First-principles data

Within SevenNet-0 (machine-learned potential), the trigonal BLa2Pd6 (0001) surface in P-3m1 (film thickness 15.9 Å) is found to have a surface formation energy of 0.63 J m⁻².
Within TM, 1T-NbS2 in P-3m1 is found to have an electronic density of states near the Fermi level (within about 0.4 eV) of 0.529 states/eV per atom.
A neutral O-site vacancy (site 4 of 4) in monoclinic Ba3O9Sn2Ta in P2/m (simulation box of 30 atoms) was studied in r2SCAN, where its average outward displacement of the defect's nearest neighbors equals -0.185 Å and its largest displacement of a host atom equals 0.189 Å.
BaBF5 in Amm2 was studied in r2SCAN (remark: doubtful), where its directionally averaged hole effective mass (harmonic mean) equals 3.691 m₀.
the monoclinic Cu2Ge3O8 (100) surface in C2/m (film thickness 9.6 Å) was studied in PBEsol (remark: not the ground state), where its vacuum work function equals 6.10 eV.
Al on the Pt site (site 1 of 3) in rhombohedral Pt4Zr3 in R-3 (on 1 of 16 sublattice sites) was studied in r2SCAN, where its energy of substitution equals 1.40 eV.
Within r2SCAN, Si on the C site (site 1 of 4) in rhombohedral C7Ta5Ti2 in R-3m (14.3% Si substitution) is found to have a cell parameter a of 3.113 Å, a lattice parameter c of 58.45 Å, an average distance from the impurity site to the 6 nearest atoms of 2.807 Å and a ΔV/V (per-atom volumes) of 7.591 %.
Within PET-OMat-S (machine-learned potential), a neutral As antisite on the P site (site 2 of 3) in monoclinic Al6As2P3Sb in Cm (72-atom cell, chemical potentials of the pure elements) is found to have an E_f of 0.20 eV.
Within PBEsol+DMFT, tetragonal Ge2MnVZr2 in P-4m2 is found to have a largest long-lived d-shell local moment in the paramagnetic state of 1.410 μ_B, a maximum short-time (τ = 0) d-shell moment of 2.393 μ_B and a quasiparticle mass renormalisation of 2.268.
Within PBEsol, cubic Mn2SiW in Fm-3m is found to have an electronic density of states near the Fermi level (within about 0.4 eV) of 0.474 states/eV per atom.
Within PBEsol, the orthorhombic Ir2Sb2TaY (100) surface in Pmn2_1 (film thickness 11.2 Å) is found to have a surface formation energy of 1.70 J m⁻².
tetragonal Mo5NbW4 in P4/mmm was studied in HSE06 (remark: doubtful: it includes the strain energy of another functional's geometry), where its formation energy per atom equals -0.05 eV/atom.
Within r²SCAN+rVV10, the monoclinic ordered Mg0.5Cd0.25Zn0.25O (010) surface in Cm (film thickness 6.7 Å) (remark: doubtful: it includes the strain energy of another functional's geometry) is found to have a surface formation energy of 1.33 J m⁻².
Experiment gives PbYb (P4/mmm) a volume of 28.72 Å³/atom (diffraction). Within MACE-MPA-0 (machine-learned potential), tetragonal PbYb in P4/mmm is found to have a V/N of 30.0 Å³/atom.
Vanadium on the Ti site (site 1 of 2) in tetragonal SnTi3 in I4/mmm (on 1 of 27 sublattice sites) was studied in HSE06, where its spin polarisation near the Fermi level equals -6.09 %, its total spin magnetic moment of the cell equals 0.248 μ_B and its largest atomic spin magnetic moment equals 2.439 μ_B.
The (100) surface of Cs2CdAsH in P21/m (21.7 Å film) was studied in r2SCAN, where its computed minimum vertical band gap equals 1.646 eV.